Simulation summary

Crystal; Space group; System; Theory; Remark; ΔEf [eV atom⁻¹]; measured
HfVCo₇; Cmme, #67; -; DFT-PBE; -; -0.12; -
Cd₂AgBiO₄; Pmc2₁, #26; -; MACE-MPA-0 (machine-learned potential); -; -0.92; -
ordered GaSe₀.₅S₀.₅; P2₁/m, #11; -; PBE+D3(BJ); -; -0.57; -
TiTaNb₂Co₈; R3m, #160; -; DFT (LDA); doubtful: it includes the strain energy of another functional's geometry; -0.29; -
In₂GaPSb₂; P3m1, #156; -; optB86b-vdW; -; -0.08; -
Pb₂SiC; Cm, #8; -; WC; doubtful: it includes the strain energy of another functional's geometry; 0.70; -
1T-titanium(IV) telluride; P3̄m1, #164; -; DFT (LDA); -; -0.74; formation enthalpy -50.9 kcal/mol
IrCo₃; P6̄m2, #187; -; MACE-MPA-0 (machine-learned potential); -; 0.05; -
Mg₃Zn₄O₇; Imm2, #44; -; DFT-PBEsol; -; -1.98; -
Al₂GaAs₃; Imm2, #44; -; DFT (LDA); -; -0.41; -
CuIrNiAl; R3m, #160; -; DFT-r2SCAN; doubtful: it includes the strain energy of another functional's geometry; -0.22; -
LiBiTi₂O₆; P4/mmm, #123; -; DFT-PBEsol; doubtful: it includes the strain energy of another functional's geometry; -2.44; -
cubic perovskite lanthanum gallium oxide; -; -; SevenNet-l3i5 (machine-learned potential); -; -2.62; -
TaNbO₅; Pmc2₁, #26; -; LAK; doubtful: it includes the strain energy of another functional's geometry; -2.93; -
Ti₂CS₂; I4/mmm, #139; -; DFT (LDA); -; -0.85; -
Sc₂GaN₃; P6₃/mmc, #194; -; DFT-r2SCAN; -; -1.46; -
WSSe; P3̄m1, #164; -; SCAN; doubtful: it includes the strain energy of another functional's geometry; -0.67; -
LaOs₄As₁₂; Im3̄, #204; -; DFT-PBE; -; -0.36; -
MgCd₂ZnSe₄; Cm, #8; -; DFT-r2SCAN; -; -0.94; -
TiSiO4; P2; -; MACE-MPA-0+D3(BJ) (machine-learned potential); -; -3.04; -
3C-carborundum; F4̄3m, #216; -; DFT-PBE; -; -0.27; formation enthalpy -65.3 kJ/mol (β, cubic, 298 K)
NaMg₁₄Nb; P6̄m2, #187; -; MACE-MPA-0 (machine-learned potential); -; 0.10; -
TaHf₅CN₅; P3m1, #156; -; PET-OMAD-S (machine-learned potential); -; -1.67; -
ordered Ta₀.₅Nb₀.₅C; C2/m, #12; C2/m-type ordering; DFT-PBE; doubtful: it includes the strain energy of another functional's geometry; -0.63; -
α-caesium lead triiodide; Pm3̄m, #221; -; SCAN; -; -1.25; CsPbI3 (Pnma): formation enthalpy -538.9 kJ/mol (solution calorimetry in DMSO)
NdW₂Fe₁₀; Immm, #71; -; DFT-PBE; -; 0.03; -
Sc₃Ti₂N₃O₄; I4̄m2, #119; -; SevenNet-0 (machine-learned potential); -; -2.24; -
PbSiO₄; I4₁md, #109; -; DFT-PBEsol; doubtful: it includes the strain energy of another functional's geometry; -1.62; -
ZrPtS₂Se₂; P3m1, #156; -; PET-OMat-S (machine-learned potential); doubtful: it includes the strain energy of another functional's geometry; -0.96; -
CuCoNi₂; F4̄3m, #216; -; SevenNet-l3i5 (machine-learned potential); -; 0.14; -
yttrium orthotantalate; Cmmm, #65; -; DFT-PBEsol; -; -3.23; YTaO4 (M' monoclinic, P2/c): formation enthalpy -2067 kJ/mol (powder, 298 K, oxide melt solution calorimetry with literature oxide enthalpies)
ZnGeS₂; R3̄m, #166; -; DFT-PBE; -; -0.34; -